crystal  space group  system  functional  remark  result  measured
AuCu3-type ScGa3  -  -  r2SCAN+rVV10  -  volume 16.7 Å³ per atom  volume = 17.17 Å³/atom (diffraction)
Sn3STe2  #139  -  r²SCAN  -  density 5.965 g/cm³; mean distance to the nearest neighbour 2.994 Å; lattice constant a 4.399 Å; lattice constant c 18.51 Å; mean distance from the Sn site to its 6 nearest neighbours 3.107 Å  -
tetragonal PbTiO3  -  -2% biaxial strain in the (001) plane  r²SCAN  -  energy relative to the unstrained cell 5.150 meV/atom; mean in-plane stress, positive in tension -3.211 GPa  -
LuCr4Cd8  #139  -  PBE  -  energy of formation 0.23 eV per atom  -
KLaHf2O6  #38  at 8 GPa, started as Cm  PET-OMAD-S (machine-learned potential)  -  volume 13.2 Å³ per atom  -
Tl2SbBi  P4/mmm  -2% uniaxial strain along [001]  LDA  -  density of states within about 0.2 eV of the Fermi level 0.473 states/eV per atom; mean Fermi velocity 6.636 10⁵ m/s; energy relative to the unstrained cell 0.815 meV/atom; uniaxial stress, positive in tension -0.749 GPa  -
CrTiCN  #8  at 3 GPa  PBEsol  -  net moment 0.00 μB per atom  -
TiSnSe4  -  2D sheet  PBEsol  doubtful  density of states within about 0.2 eV of the Fermi level 0.216 states/eV per atom  -
ordered Sn0.5Ge0.25Si0.25O2  #6  +1.5% biaxial strain in the (001) plane  PBE  -  computed smallest direct gap 1.010 eV  -
Sn2Ge2SSe2Te  Pm  -  rev-vdW-DF2  doubtful  mean electron mass 0.30 electron masses  -
FeSbO4  #65  -1.2% uniaxial strain along [010]  HSE06  -  net moment 0.00 μB per atom  -
PbHfS3  Pm-3m  -  SCAN  -  volume 23.8 Å³ per atom  PbHfS3 (Pnma): volume = 23.40 Å³/atom (diffraction)
ordered Hf0.5Zr0.5O2  #4  +2.4% biaxial strain in the (010) plane  SevenNet-l3i5 (machine-learned potential)  -  energy relative to the unstrained cell 11.39 meV/atom; mean in-plane stress, positive in tension 6.533 GPa  -
Ta2NbN3  #44  -  PBEsol  -  energy of formation -1.37 eV per atom  -
SrRuO3  #140  -1.5% biaxial strain in the (001) plane  PBEsol  -  volume 11.7 Å³ per atom  unstrained SrRuO3 (Pnma): volume = 12.08 Å³/atom (diffraction)
ordered Sc0.5Al0.5N  #123  +1% biaxial strain in the (001) plane  WC  -  volume 10.1 Å³ per atom  -
CdPb2Te3  #5  -  PBEsol  -  mean distance from the Pb site to its 4 nearest neighbours 3.152 Å  -
zinc blende Sn0.5Ge0.5  -  -1% biaxial strain in the (110) plane  PET-OMat-S (machine-learned potential)  -  energy relative to the unstrained cell 1.811 meV/atom; mean in-plane stress, positive in tension -0.985 GPa  -
PtPb4  #125  at 6 GPa  PBE  doubtful: the k-mesh, or the interpolation on it, may be too coarse  density of states within about 0.2 eV of the Fermi level 0.464 states/eV per atom  -
wurtzite GaAs  -  -  GFN1-xTB (tight binding)  -  volume 24.1 Å³ per atom  GaAs (F-43m): volume = 22.59 Å³/atom (diffraction)
ordered GeSe0.5Te0.5  -  2D sheet, -2% uniaxial strain in its plane, at right angles to a shortest lattice vector  LDA+SOC  -  ionization potential 4.49 eV  -
GdPdIn4  P21/m  -  PBE+U  -  lattice constant a 4.526 Å; lattice constant b 7.524 Å; lattice constant c 8.683 Å; β of the conventional cell 104.7 °  -
Y5Pt2Bi  #140  on the lattice of Y5Ni2Bi  PBE  -  computed band gap 0.00 eV  -
CrTaSe4  -  2D sheet, +1.6% uniaxial strain along a shortest lattice vector  optB88-vdW  -  density of states within about 0.2 eV of the Fermi level 0.357 states/eV per atom; spin polarisation near the Fermi level 10.28 %; largest spin moment on one atom 2.556 μB  -